Calculated properties

With RPBE, we obtain for beta-Ag₈SnSe₆ (remark: it relaxed far from the starting structure) a ΔHf of -0.14 eV atom⁻¹. As measured, it has a formation enthalpy of -320.4 kJ/mol (EMF with Ag4RbI5 solid electrolyte).
With BLYP, we obtain for cubic CoPt₃ in No. 221 an a-axis lattice constant of 3.963 Å. In experiments on it, a = 3.831 Å (ordered Cu3Au type).
Calculations on antimonselite (Sb₂Se₃) with MS2 yield a ΔHf of -0.25 eV atom⁻¹. As measured, it has a formation enthalpy of -128 kJ/mol (at 298.15 K, by direct synthesis calorimetry).
Calculations on Sr2(VO)3(SeO3)5 in Pnma with HSE06+D3 yield a calculated Eg (direct) of 4.02 eV.
Calculations on cubic UAl₃ in No. 221 with BLYP yield an average volume per atom of 20.6 Å^3/atom. Measurements on it find a volume of 19.23 Å³/atom (diffraction).
Calculations on monoclinic B₄C in No. 8 with DFT-r2SCAN yield a calculated Eg (direct) of 3.51 eV. As measured, B4C (rhombohedral, R-3m) has a band gap of 2.1 eV (298 K, listed as direct).
With RPBE, we obtain for chrysoberyl (BeAl₂O₄) a ΔHf of -2.74 eV atom⁻¹. In experiments on it, the formation enthalpy is -2300.8 kJ/mol (chrysoberyl, 298.15 K).
With r2SCAN0, we obtain for zircon-type YVO₄ (remark: without LO-TO splitting) an ω_max(Γ) of 960 1/cm. Measurements on it find a highest zone-centre phonon of 891.1 cm⁻¹ (Raman).
Calculations on L21 Co₂FeGe with PBE0 yield a ΔHf of -0.31 eV atom⁻¹. Experiment gives it a formation enthalpy of -46.39 kJ/mol (powder, 298 K, high-temperature direct synthesis calorimetry).
Calculations on 1T-TiSe2 in P-3m1 with r2SCAN+D4 yield an orientation-averaged shear modulus G of 23.3 GPa, a polycrystalline Young's modulus E of 56.8 GPa, an isotropic Poisson ratio ν of 0.220, an elastic stiffness coefficient c11 of 117 GPa, an elastic stiffness coefficient c12 of 26.1 GPa and an elastic stiffness coefficient c13 of 10.3 GPa. As measured, TiSe2 (P-3m1) has a C11 of 120 GPa (trigonal, single crystal, inelastic neutron scattering) and a C12 of 42 GPa (trigonal, single crystal, inelastic neutron scattering).
With PET-MAD (a learned potential that was trained on r2SCAN), at its own relaxed structure and not DFT's, we obtain for RbBO2 in R-3c an average volume per atom of 16.1 Å^3/atom. Measurements on it find a volume of 16.12 Å³/atom (293 K, diffraction).
With PET-MAD (a learned potential that was trained on r2SCAN), at its own relaxed structure and not DFT's, we obtain for B2 ScRh in Pm-3m an average volume per atom of 16.5 Å^3/atom. As measured, ScRh (Pm-3m) has a volume of 16.45 Å³/atom (diffraction).
Calculations on perovskite BaSnO₃ with DFT-r2SCAN yield an a-axis lattice constant of 4.133 Å. Measurements on BaSnO3 (Pm-3m) find a = 4.116 Å (cubic perovskite).
With r2SCAN+U, we obtain for ilmenite FeTiO₃ a K0 of 185 GPa. As measured, it has a bulk modulus of 177 GPa (ilmenite, single crystal, isothermal, K' assumed 4, diamond anvil cell XRD).
Calculations on tetragonal TlSe in No. 140 with PBE0 yield a calculated band gap of 1.47 eV. In experiments on TlSe (I4/mcm), the band gap is 0.75 eV (tetragonal).
With r2SCANh, we obtain for hexagonal CrH an orientation-averaged shear modulus G of 78.8 GPa, a polycrystalline Young's modulus E of 188 GPa, an isotropic Poisson ratio ν of 0.191, an elastic stiffness coefficient c11 of 221 GPa, an elastic stiffness coefficient c12 of 52.5 GPa and an elastic stiffness coefficient c13 of 49.1 GPa.
With DFT-PBE, we obtain for orthorhombic Ba₂YCu₄O₈ in No. 65 an average volume per atom of 13.8 Å^3/atom. In experiments on Ba2YCu4O8 (Cmmm), the volume is 13.49 Å³/atom (295 K, diffraction).
Calculations on pyrite-type MnSe₂ with MS2 yield an a-axis lattice constant of 6.354 Å. In experiments on it, a = 6.428 Å (single crystal, single-crystal X-ray diffraction).
Calculations on CsH2PO4 in P21/m with DFT-PBEsol yield an orientation-averaged shear modulus G of 10.4 GPa, a polycrystalline Young's modulus E of 27.2 GPa, an isotropic Poisson ratio ν of 0.312, an elastic stiffness coefficient c11 of 105 GPa, an elastic stiffness coefficient c12 of 10.2 GPa and an elastic stiffness coefficient c13 of 11.4 GPa.
Calculations on cubic GdB₆ in No. 221 with DFT-HSE06 yield a K0 of 182 GPa. As measured, it has a bulk modulus of 190 GPa (single crystal, 298 K, X-ray compression).
With mBJ, we obtain for rhombohedral BiI₃ (on the r2SCAN+rVV10 structure) a calculated Eg (direct) of 2.88 eV. Experiment gives BiI3 (R-3) a smallest direct gap of 1.96 eV (single crystal, spectroscopic ellipsometry).
Calculations on zabuyelite (Li2CO3) in C2/c with B3LYP (remark: of the electrons alone, at long wavelengths) yield an index of refraction of 1.50 and a birefringence of 0.140. Experiment gives it a refractive index of 1.43 (monoclinic, at 589 nm, lower of two listed values).
Calculations on tetragonal NdAlGe in No. 109 with r2SCAN+D3 yield a speed of sound for longitudinal waves of 5.22 km/s, a S-wave velocity VS of 3.16 km/s and a Debye temperature θD of 370 K.
With vdW-DF2, we obtain for cubic Cs₂SnBr₆ a ΔHf of -1.30 eV atom⁻¹.